open-framework silicon (Si24), ε_biax = +1% in the (010) plane / DFT-HSE06 / theoretical smallest valence-to-conduction band gap at the same k-point 1.088 eV / strain energy per atom 2.442 meV atom⁻¹ / average in-plane stress (tensile positive) 1.786 GPa [measured: unstrained Si (Cmcm): smallest direct gap = 1.39 eV (powder, optical absorption edge)]
Li2GeSe3 (space group Cc) / HISS / theoretical smallest valence-to-conduction band gap at the same k-point 3.165 eV / hole effective mass (harmonic mean over directions) 0.590 mₑ
SiAsS (space group P-1), +1.2% uniaxial strain along [100] / HSE06+D3 / theoretical smallest valence-to-conduction band gap at the same k-point 2.652 eV / strain energy per atom 0.132 meV atom⁻¹ / uniaxial stress (tension positive) 0.268 GPa
IrKS₂ (space group R3̄m) / optB88-vdW / theoretical smallest valence-to-conduction band gap at the same k-point 1.340 eV
AlAuS₂ (space group I4̄2d) / DD-PBE0 / theoretical smallest valence-to-conduction band gap at the same k-point 1.856 eV
AlKSe₂ (space group C2) / DSH / theoretical smallest valence-to-conduction band gap at the same k-point 5.070 eV
TlSbF₄ (space group C2), ε_biax = -1% in the (001) plane / DFT-HSE06 / theoretical smallest valence-to-conduction band gap at the same k-point 5.484 eV
Al₂Te₅ (space group Cmc2₁), ε_biax = +1% in the (001) plane / DFT (LDA) / theoretical smallest valence-to-conduction band gap at the same k-point 1.016 eV
NbPO₅ (niobium oxyphosphate) (space group P4/nmm) / DFT-r2SCAN / theoretical smallest valence-to-conduction band gap at the same k-point 4.003 eV
Al₂Ga₃N₄P (space group Cm) / HISS / theoretical smallest valence-to-conduction band gap at the same k-point 2.098 eV
zircon-type lutetium phosphate, -1.5% strain applied along the [001] axis / sX-LDA / theoretical smallest valence-to-conduction band gap at the same k-point 7.844 eV [measured: unstrained LuPO4 (I41/amd): optical gap = 8.6 eV (host exciton creation energy)]
MgPbTi2O6 (space group Pmm2) / DFT-HSE06 / theoretical smallest valence-to-conduction band gap at the same k-point 4.370 eV